[DFT-HSE06] Mg3TeO6 in R-3: V/N = 11.0 Å3/atom
[r²SCAN+rVV10] CaAgBi in P63mc: V/N = 26.1 Å3/atom
[DFT-HSE06] SrCd3O4 in C2/m: V/N = 13.9 Å3/atom
[DFT-PBEsol] Y2Co3Si in R-3m: V/N = 14.7 Å3/atom
[DFT-r2SCAN] Ta5B6 in Cmmm: V/N = 10.6 Å3/atom [measured: volume = 10.61 Å³/atom (diffraction)]
[DFT-PBEsol] Sc6Ru7Al16 in Fm-3m: V/N = 15.9 Å3/atom
[DFT-r2SCAN] LaZrPt in P4/nmm: V/N = 25.9 Å3/atom
[r²SCAN+rVV10] byströmite (MgSb2O6): V/N = 11.1 Å3/atom [measured: volume = 10.97 Å³/atom (diffraction)]
[DFT-HSE06] BaZnSiO4 in P63: V/N = 15.0 Å3/atom
[DFT-r2SCAN] PbAs2O6 in P-31m: V/N = 12.8 Å3/atom
[DFT-r2SCAN] Li2SrPbO4 in I-42m: V/N = 13.2 Å3/atom
[DFT-r2SCAN] Rh5In7 in I4mm: V/N = 19.7 Å3/atom
[DFT-r2SCAN] Sr2(O2)F2 in C2/m: V/N = 15.5 Å3/atom
[r²SCAN+rVV10] Li2ReBr6 in R-3: V/N = 25.3 Å3/atom
[DFT-PBEsol] YCu5Sn in Pnma: V/N = 14.9 Å3/atom
[DFT-r2SCAN] Sc8PtAu2 in C2/m: V/N = 21.4 Å3/atom